rhombohedral NaTaF6 [R-3] by GW (G₀W₀@r²SCAN) => computed electronic band gap 11.79 eV
monoclinic La3Ta2N6 [C2/m] by DFT (r2SCAN) => cell volume per atom 15.3 Å³/atom [lab value: La3Ta2N6 (I4/mmm): volume = 15.38 Å³/atom (293 K, diffraction)]
Gd3Pd [Pnma] by DFT (r2SCAN) => net spin moment 6.00 μB per atom
SrYS2 [R-3m] by DFT (r2SCAN) => net spin moment 0.00 μB per atom